ErCrF6 [Fm-3m]; r2SCAN+U (remark: 4f moments left out); maximum atomic magnetic moment μ_max: 2.41 μ_B; volume magnetization μ_0M: 0.00 T; lowest energy among non-FM spin configurations, referenced to FM: -1 meV per magnetic atom
wolframite-type NiMoO4; r2SCAN+U; maximum atomic magnetic moment μ_max: 1.69 μ_B; volume magnetization μ_0M: 0.00 T; lowest energy among non-FM spin configurations, referenced to FM: -10 meV per magnetic atom [measured: NiMoO4 (C2/m): ordered moment 1.45 μB (for Ni, 1.5 K, neutron powder diffraction)]
Cr8Mo7SbF48 [R-3, no. 148]; r2SCAN+U; maximum atomic magnetic moment μ_max: 2.38 μ_B; volume magnetization μ_0M: 0.04 T; lowest energy among non-FM spin configurations, referenced to FM: -8 meV per magnetic atom
Ba3Fe3Ge2NbO14 [P321]; hybrid DFT (HSE06) (remark: the magnetic order is undecided); maximum atomic magnetic moment μ_max: 3.84 μ_B; volume magnetization μ_0M: 0.17 T; lowest energy among non-FM spin configurations, referenced to FM: -17 meV per magnetic atom